| formula | space group | case | theory | remark | result | experiment |
|---|---|---|---|---|---|---|
| F | I4/m | - | vdW-DF-cx | doubtful | hole effective mass (harmonic mean over directions) 6.438 m_0 | - |
| Ga2S3 | R-3m | at 1.5 GPa | r2SCAN+D3(BJ) | - | computed minimum direct band gap 0.918 eV | Ga2S3 (Cc) at ambient pressure: band gap 2.8 eV |
| Heusler TiCo2Sn | Fm-3m | +3% biaxial strain in the (110) plane | MACE-MPA-0 (machine-learned potential) | - | atomic volume 14.3 A^3/atom | unstrained TiCo2Sn (Fm-3m): volume 13.96 Å³/atom (diffraction) |
| PtS | P42/mmc | -0.75% biaxial strain in the (001) plane | DFT-LDA | - | hole effective mass (harmonic mean over directions) 0.295 m_0; strain energy 1.026 meV/atom; average in-plane normal stress (+ tensile, − compressive) -1.227 GPa | - |
| In3Ga4P6As | Cm | -0.75% biaxial strain in the (100) plane | r²SCAN | - | atomic volume 22.6 A^3/atom | - |
| Al2Te3 | R-3c | - | GGA-PBEsol | doubtful: the gap is so narrow that the bands may be crossed or inverted | computed VBM–CBM gap 0.10 eV | Al2Te3 (phase not stated): band gap 2.5 eV |
| MgZn2Se3 | I-4m2 | - | HSE06@PBE | - | computed VBM–CBM gap 2.67 eV | - |
| Ta3SBr7 | Cm | - | r2SCAN+D3(BJ) | - | atomic volume 25.1 A^3/atom | - |
| SnSe | P21/m | -3% uniaxial strain along [100] | vdW-DF-C09 | - | conduction-band effective mass 0.20 m_0 | - |
| Bi2GeO5 | Cmc21 | -2% biaxial strain in the (100) plane | GGA-PBEsol | - | conduction-band effective mass 0.48 m_0 | - |
| Rh3Al4 | R-3m | - | MS-PBEl | - | atomic volume 14.7 A^3/atom | - |
| CaWMnP2 | I-4m2 | - | r²SCAN | doubtful: it relaxed to a cell whose proportions differ from the given one's by over 8% | magnetization M 0.60 μB per atom | - |
| Mg4YSe5 | I4/mmm | - | r²SCAN | - | atomic volume 21.5 A^3/atom | - |
| Cd2SSe | - | atomically thin sheet | r²SCAN | doubtful | E_vac − E_CBM 4.35 eV | - |
| Eu2Pd2Ag | C2/c | - | r²SCAN | - | density of states N(E) averaged over approximately EF ± 0.2 eV 1.558 states/eV per atom; spin polarisation in the vicinity of the Fermi level 83.69 %; isotropic shear modulus μ (Hill approximation) 22.21 GPa; VRH Young's modulus 59.70 GPa; largest single-site spin moment (m_max) 6.874 μ_B; VRH Poisson's ratio 0.344 | - |
| Mg2Zr2Mn | I4/mmm | - | r²SCAN | - | atomic volume 20.4 A^3/atom | - |